| Formula | Symmetry | System | experiment | Functional | Remark | Result |
|---|---|---|---|---|---|---|
| orthorhombic MnSn4 | Fmmm, orthorhombic | - | - | PET-OMat-S (machine-learned potential) | - | G_VRH 30.63 GPa; polycrystalline Young's modulus (Hill) 67.58 GPa; Poisson's ratio (Voigt–Reuss–Hill average) 0.103; longitudinal sound velocity v_l (polycrystalline) 3.123 km s⁻¹; v_t (polycrystal) 2.078 km s⁻¹; Debye temperature from elastic constants 231.9 K |
| rock-salt tin(II) telluride | - | uniaxial [001] strain of -0.75% | unstrained SnTe (Fm-3m): volume = 31.45 Å³/atom (diffraction) | DFT (PBEsol) | - | atomic volume 30.8 Å³/atom |
| cubic TaCr2Mn | F-43m, cubic | +1.2% isotropic strain within the (111) plane | - | HSE06 hybrid DFT | - | calculated band gap 0.00 eV |
| tetragonal LuRuSn | P4/nmm, tetragonal | - | - | r2SCAN meta-GGA | - | density ρ 10.03 g cm⁻³; average nearest-neighbour interatomic distance 2.767 Å; cell parameter a 4.466 Å; lattice parameter c 6.555 Å; mean bond length between the Lu site and its 10 nearest neighbours 3.075 Å |
| α-tin monosulfide | Pnma, orthorhombic | - | band gap = 1.1 eV | HSE06 hybrid DFT | - | calculated band gap 1.38 eV |
| triclinic GaTeH | P1, triclinic | - | - | vdW-DF-cx | - | calculated band gap 1.39 eV |
| orthorhombic Zn3Cd2In2S8 | F222, orthorhombic | -2.4% isotropic strain within the (001) plane | - | HSEsol | - | calculated smallest direct gap 2.303 eV; energy relative to the unstrained structure 6.108 meV per atom; mean in-plane normal stress in the tension-positive convention -1.862 GPa |
| rhombohedral NaH3N3C3O3Cl | R3m, rhombohedral | -1.5% isotropic strain within the (0001) plane | - | DFT (PBEsol) | without LO-TO splitting | highest phonon wavenumber at q = 0 (without LO–TO splitting) 3099 cm⁻¹ |
| rhombohedral MgHgS2 | R-3m, rhombohedral | -0.5% isotropic strain within the (0001) plane | - | r2SCAN meta-GGA | - | atomic volume 23.9 Å³/atom |
| tetragonal TiZr2Al | I4/mmm, tetragonal | - | - | TM | - | density of states within about 0.2 eV of the Fermi energy 0.965 states/eV per atom; Fermi-surface average of v_F 2.863 10⁵ m/s |
| monoclinic Ag2ZnSiO4 | Pc, monoclinic | uniaxial [001] strain of +1%, laterally clamped | - | HSE12 | - | calculated smallest direct gap 2.813 eV; energy relative to the unstrained structure 0.611 meV per atom; uniaxial normal stress (compression negative) 1.486 GPa |
| trigonal Ca2Al2Se5 | P-3m1, trigonal | - | - | r2SCAN+D3(BJ) | - | enthalpy of formation -1.54 eV atom⁻¹ |